crystal & space group & case & method & result & experiment \\
\hline
Au$_2$P$_3$ & C2/m, No. 12 & - & LAK & volume per atom 20.3 Å^3/atom & volume = 18.77 Å³/atom (diffraction) \\
wurtzite indium(III) phosphide & P6$_3$mc, No. 186 & uniaxial strain ε = +1.5% along [0001] & Vashishta (force field) & strain energy E$_s$ 1.939 meV atom⁻¹; uniaxial stress σ (positive in tension) 1.618 GPa & - \\
FePt$_2$Ni & P4/mmm, No. 123 & uniaxial strain ε = +1% along [001] & revPBE & DOS within ~0.2 eV of E$_F$ 0.794 states/eV per atom; mean carrier speed at the Fermi energy 3.710 10⁵ m/s; DOS spin polarization near E$_F$ -53.66 %; maximum local spin moment 3.190 μB & - \\
FeCo$_4$Ni$_3$ & P3m1, No. 156 & - & MEAM (force field) & second-order elastic constant C$_{44}$ 77.28 GPa; Hill-averaged Poisson ratio 0.315; longitudinal sound velocity v$_l$ (polycrystalline) 6.091 km s⁻¹; aggregate shear-wave velocity V$_S$ 3.163 km s⁻¹; elastic Debye temperature θ$_D$ 472.3 K & - \\
Ca$_2$Mg$_4$AsBi$_3$ & P3m1, No. 156 & - & HSE06 hybrid DFT & calculated energy band gap 1.04 eV & - \\
BaFe$_2$S$_4$ & I4/m, No. 87 & uniaxial strain ε = -1.5% along [001] & LAK & calculated energy band gap 0.00 eV & - \\
Mg$_2$TiFe$_3$O$_8$ & C2/c, No. 15 & - & r2SCAN meta-GGA & calculated E$_{CBM}$ − E$_{VBM}$ over the mesh k-points only (may exceed the true E$_g$, taken as 0 if below 0.1 eV) 0.00 eV & - \\
wurtzite cadmium(II) telluride & P6$_3$mc, No. 186 & - & PET-MAD-S 1.6+D3(BJ) (machine-learned potential) & volume per atom 34.6 Å^3/atom & CdTe (F-43m): volume = 34.01 Å³/atom (diffraction) \\
Ti2NbMoAl12 & Pmmm & -1.5% biaxial strain in the (100) plane, other dimensions held & DFT (PBEsol) & DOS within ~0.4 eV of E$_F$ 0.300 states/eV per atom; strain energy E$_s$ 7.077 meV atom⁻¹; average in-plane normal stress (+ tensile, − compressive) -4.830 GPa & - \\
Sr$_2$ZrSnO$_6$ & P4/mmm, No. 123 & P = 6 GPa & PET-OMat-S (machine-learned potential) & volume per atom 13.7 Å^3/atom & - \\
HfTi$_2$VO$_8$ & Imm2, No. 44 & - & r2SCAN+rVV10 & maximum local spin moment 0.989 μB & - \\
orthorhombic strontium zirconium oxide & Pnma, No. 62 & - & DFT (PBEsol) & electron band mass 0.68 m0 & - \\
orthorhombic chromium monoboride & - & +2% [010] uniaxial strain, lateral dimensions fixed & WC & DOS within ~0.2 eV of E$_F$ 0.692 states/eV per atom; mean carrier speed at the Fermi energy 3.306 10⁵ m/s & - \\
TaWGe & P3m1, No. 156 & - & DFT (PBE) & heat of formation 0.29 eV per atom & - \\
indium monoiodide & Cmcm, No. 63 & uniaxial strain ε = -1.6% along [010] & r2SCAN meta-GGA & cell parameter a 4.902 angstrom; b 12.68 angstrom; unit-cell parameter c 4.826 angstrom; density 5.353 g/cm³; mean nearest-neighbour (NN) spacing 3.198 angstrom; minimum distance from I to its nearest neighbors 3.198 angstrom & InI (Cmcm): a = 4.763, b = 12.781, c = 4.909 Å (diffraction, on the paper's own axes); unstrained InI (orthorhombic, Cmcm): density = 5.32 g/cm³ (298 K) \\
Ir$_2$Pd$_3$ & Immm, No. 71 & shear strain of +3.6% between the [001] and [100] directions & DFT (PBEsol) & mean nearest-neighbour (NN) spacing 2.671 angstrom; minimum distance from Ir to its nearest neighbors 2.635 angstrom; distance from iridium to the furthest atom in its first coordination sphere 2.771 angstrom & - \\
platinum ditelluride & P-3m1, No. 164 & uniaxial strain ε = +1% along [0001] & rev-vdW-DF2 & volume per atom 25.2 Å^3/atom & unstrained PtTe2 (P-3m1): volume = 24.43 Å³/atom (diffraction) \\
LaInSb & I4$_1$md, No. 109 & - & DFT (PBE) & DOS within ~0.2 eV of E$_F$ 0.438 states/eV per atom & - \\
Li$_2$FeCoP$_2$ & P-4m2, No. 115 & - & PET-OMat-S (machine-learned potential) & second-order elastic constant C$_{44}$ 34.04 GPa & - \\
Au$_2$In & P6$_3$/mmc, No. 194 & - & PET-OMat-S (machine-learned potential) & volume per atom 19.8 Å^3/atom & - \\
Cu3Co & Pmm2 & - & PET-OMat-S (machine-learned potential) & VRH shear modulus G 57.48 GPa; Hill-averaged Young's modulus 153.4 GPa; Hill-averaged Poisson ratio 0.335; longitudinal sound velocity v$_l$ (polycrystalline) 5.083 km s⁻¹; aggregate shear-wave velocity V$_S$ 2.534 km s⁻¹; elastic Debye temperature θ$_D$ 374.2 K & - \\
demicheleite-(Cl) (bismuth sulfide chloride) & - & -1% (001) biaxial strain & r2SCAN+D3(BJ) & volume per atom 25.7 Å^3/atom & unstrained BiSCl (Pnma): volume = 25.79 Å³/atom (diffraction) \\
Dy$_2$GdTl$_5$ & Cmcm, No. 63 & - & PBE+U & heat of formation -0.29 eV per atom & - \\
PdPt2NiSi4 & Pm & - & r2SCAN meta-GGA & DOS within ~0.2 eV of E$_F$ 0.260 states/eV per atom & - \\